Calculated properties

* ordered InSe₀.₅S₀.₅ [P6₃mc], isolated sheet, 1 layer: r²SCAN+D3(BJ) (remark: doubtful) conduction band minimum below the vacuum level 4.44 eV
* yttrium phosphate (YPO₄), (100) slab, about 10 Å thick, with Se for the outermost O: LDA conduction band minimum below the vacuum level 2.86 eV
* PtTeS, sheet: HSE06@PBE conduction band minimum below the vacuum level 4.16 eV
* ordered GaSe₀.₅S₀.₅ [P3̄m1], isolated sheet, 4 layers: PBE+D3(BJ) conduction band minimum below the vacuum level 4.12 eV
* chalcopyrite CdGeP2 [I-42d], (110) surface, 8.1 Å film: GGA-PBEsol conduction band minimum below the vacuum level 4.51 eV [measured: CdGeP2 (chalcopyrite, I-42d): electron affinity 3.98 eV]
* (010)-oriented Sr2PbO4-type cadmium stannate surface, 14.9 Å film: GGA-PBEsol conduction band minimum below the vacuum level 5.38 eV
* alpha-germanium selenide, isolated sheet, 3 layers: optB88-vdW conduction band minimum below the vacuum level 3.88 eV [measured: GeSe (Pnma): electron affinity 4.27 eV (ionisation energy less the band gap)]
* tin silicide SnSi₂ [P3̄m1], (112̄0) facet, 8.3 Å film, hydrogen-capped: LDA conduction band minimum below the vacuum level 3.69 eV
* molybdenum sulfide selenide (MoSeS), isolated sheet: PW91 (remark: doubtful) conduction band minimum below the vacuum level 4.11 eV
* aluminum oxide (Al₂O₃), (0001) slab, about 11 Å thick: GGA-PBE conduction band minimum below the vacuum level 1.72 eV
* scandium indium copper oxide ScIn₂Cu₃O₆ [C2/m], (010) facet, 14.8 Å film: PW91 conduction band minimum below the vacuum level 3.62 eV
* ordered Ga₀.₅Al₀.₅Te [P3m1], isolated sheet, 1 layer: PBE+D3(BJ) (remark: doubtful) conduction band minimum below the vacuum level 3.63 eV
* ordered PbSe₀.₁₂₅S₀.₈₇₅, isolated sheet: HSE06@PBE conduction band minimum below the vacuum level 2.62 eV
* (101̄0)-oriented wurtzite boron nitride surface, 13.2 Å film: GGA-PBE conduction band minimum below the vacuum level 2.69 eV [measured: BN (cubic, F-43m): electron affinity -0.3 eV]
* (110)-oriented cubic gallium phosphide surface, 9.6 Å film: HSE06@PBE conduction band minimum below the vacuum level 4.17 eV [measured: electron affinity 3.45 eV (single crystal, (110) face, cleaved surface, approximate preliminary value, photoemission)]
* (112̄0)-oriented ordered InP₀.₅As₀.₅ surface [R3m], 8.6 Å film: LDA conduction band minimum below the vacuum level 4.23 eV
* (112̄0)-oriented SnHgCO surface [R3m], 10.9 Å film: WC conduction band minimum below the vacuum level 4.60 eV
* MgTiO3, (0001) film, about 9 Å thick, with Sn for the outermost Ti: LAK conduction band minimum below the vacuum level 3.42 eV
* gold indium telluride AuInTe₂ [R3m], (112̄0) facet, 6.8 Å film: GGA-PBE conduction band minimum below the vacuum level 4.21 eV
* (110)-oriented ordered Mg₀.₅Zn₀.₅O surface [P4/mmm], 6.3 Å film: LDA conduction band minimum below the vacuum level 3.45 eV
* tantala (Ta₂O₅) [Pmmn], (010) facet, 19.7 Å film: GGA-PBE conduction band minimum below the vacuum level 4.53 eV [measured: Ta2O5 (phase not stated): electron affinity 3.3 eV]
* (100)-oriented monoclinic AlGaO₃ surface [C2/m], 17.5 Å film: rSCAN conduction band minimum below the vacuum level 3.36 eV
* SnZnSSe [R3m], sheet, 1 layer: MS2 (remark: doubtful) conduction band minimum below the vacuum level 3.93 eV
* Bi3SbS2Te4 [Cm], (010) surface, 8.5 Å film: LDA conduction band minimum below the vacuum level 4.45 eV
* Mg5S4Se [R3m], (11-20) surface, 6.0 Å film: GGA-PBEsol conduction band minimum below the vacuum level 3.12 eV
* Mg3H2Cl4, (100) film, about 7 Å thick (on the ordered crystal's own axes): PBE+D3(BJ) conduction band minimum below the vacuum level 3.14 eV
* 2H-tungsten ditelluride, isolated sheet, 2 layers: rev-vdW-DF2 conduction band minimum below the vacuum level 3.84 eV
* ordered W₀.₅Mo₀.₅S₂ [Pmmn], isolated sheet, 3 layers: HSEsol conduction band minimum below the vacuum level 4.07 eV
* (100)-oriented ordered In₀.₄Ga₀.₆Sb surface [Imm2], 6.7 Å film: r²SCAN conduction band minimum below the vacuum level 4.44 eV
* calcium bromide chloride (CaBrCl) [P2/m], (110) facet, 14.2 Å film: r²SCAN conduction band minimum below the vacuum level 2.06 eV
* lithium aluminum oxide (LiAlO₂) [P4₁2₁2], (001) facet, 4.7 Å film: GGA-PBE conduction band minimum below the vacuum level 2.54 eV
* InGaAs2 [P3m1], (11-20) surface, 10.5 Å film: HSE03 conduction band minimum below the vacuum level 3.99 eV